Al5GaSb6 (P31m) by PBE0@PBE → theoretical bandgap energy 1.91 eV
rhombohedral Ti3NiCu2S8 (R-3m), +0.8% biaxial strain in the (0001) plane by PBE → net magnetic moment μ 0.11 μB/atom
rhombohedral GaInAsSb (R3m), +0.75% uniaxial strain along [11-20] by LDA → atomic volume 27.8 Å³/atom
orthorhombic TiHfPb2O6 (Pmm2) by PBE (remark: doubtful) → electron effective mass m* 1.18 m₀
trigonal InBP2 (P3m1), on the lattice of GaBP2 by PBE → electronic density of states near the Fermi level (within about 0.2 eV) 0.155 states/eV per atom, Fermi-surface average of vF 3.335 10⁵ m/s
stishovite (silica) by PBE → cell parameter a 4.234 Å, c 2.693 Å, ρ 4.133 g/cc, nearest-neighbor distance averaged over all atoms 1.775 Å [measured: a = 4.204, c = 2.678 Å (stishovite), density 4.28 g/cm³ (stishovite, calculated from X-ray cell)]
monoclinic ordered Sn0.25Si0.75O2 (C2/m), +1% biaxial strain in the (100) plane by WC → electron effective mass m* 0.36 m₀
trigonal MoNbHf2N4 (P3m1), -0.8% biaxial strain in the (0001) plane by PBE → electronic density of states near the Fermi level (within about 0.2 eV) 0.457 states/eV per atom, strain energy Es 2.091 meV atom⁻¹, mean in-plane stress σ∥ (positive = tensile) -3.949 GPa
CdI2-type magnesium iodide, -1.2% biaxial strain in the (0001) plane by LDA → electron effective mass m* 0.44 m₀
zinc-blende GaP (F-43m) by MS2 → atomic volume 20.7 Å³/atom [measured: volume 20.24 Å³/atom (diffraction)]
rhombohedral Zr3O (R-3c) by PBE → electronic DOS g(EF) 0.392 states/eV per atom
ScInN2 (R-3m), +0.75% uniaxial strain along [0001] by PBE → mean ε_trans -0.140 %
cubic Ga2Cr3C (P4132) by PBE → cell parameter a 6.528 Å
RuO4 (C2/c), at 6 GPa by vdW-DF-C09 (remark: doubtful) → hole conductivity effective mass (directional harmonic mean) 1.445 m₀
monoclinic ordered HfS1.25Te0.75 (Cm) by PET-OMat-S (machine-learned potential) → Voigt–Reuss–Hill shear modulus 23.75 GPa, Hill-averaged Young's modulus 59.00 GPa, ν_VRH 0.242, longitudinal wave velocity of the polycrystalline aggregate 3.254 km/s, polycrystalline transverse sound velocity 1.899 km/s, θD from the mean sound velocity 210.6 K
monoclinic ordered Ga0.25Al0.75As (P2/m), -1% biaxial strain in the (100) plane by SevenNet-l3i5 (machine-learned potential) → atomic volume 18.8 Å³/atom
rhombohedral NbTiCSi (R3m), at 2.5 GPa by SevenNet-l3i5 (machine-learned potential) → atomic volume 13.3 Å³/atom
hexagonal ordered W0.25Mo0.75S2 (P-6m2), +2% biaxial strain in the (0001) plane by PBE+D3(BJ) → strain energy Es 11.97 meV atom⁻¹, mean in-plane stress σ∥ (positive = tensile) 5.350 GPa
monoclinic Zn2GeSiN4 (Pc), +1.5% biaxial strain in the (010) plane by revPBE+D3(BJ) → electron effective mass m* 0.26 m₀
trigonal hafnium ditelluride (HfTe2) (P-3m1) by PBE+D3(BJ) → wavenumber of the lowest-lying optical phonon at the Brillouin zone centre (negative if imaginary) 104.1 cm⁻¹
hexagonal BiCa2H (P-6m2), at 6 GPa by LDA → theoretical direct band gap 1.601 eV
orthorhombic titanium monosilicide (TiSi) (Cmmm) by PBE → cell parameter a 3.642 Å, b 4.227 Å, c 3.802 Å, ρ 4.309 g/cc, nearest-neighbor distance averaged over all atoms 2.632 Å, min. Ti–1NN distance 2.632 Å [measured: TiSi (orthorhombic, Pnma): density 4.32 g/cm³ (theoretical density)]
nickel (Ni) by LDA → atomic volume 10.0 Å³/atom [measured: volume 10.94 Å³/atom (diffraction)]
cubic hafnium nitride (HfN) (Fm-3m), on the lattice of TiN by PBE → K0 587 GPa [measured: unstrained HfN (rock salt, Fm-3m): bulk modulus 306 GPa]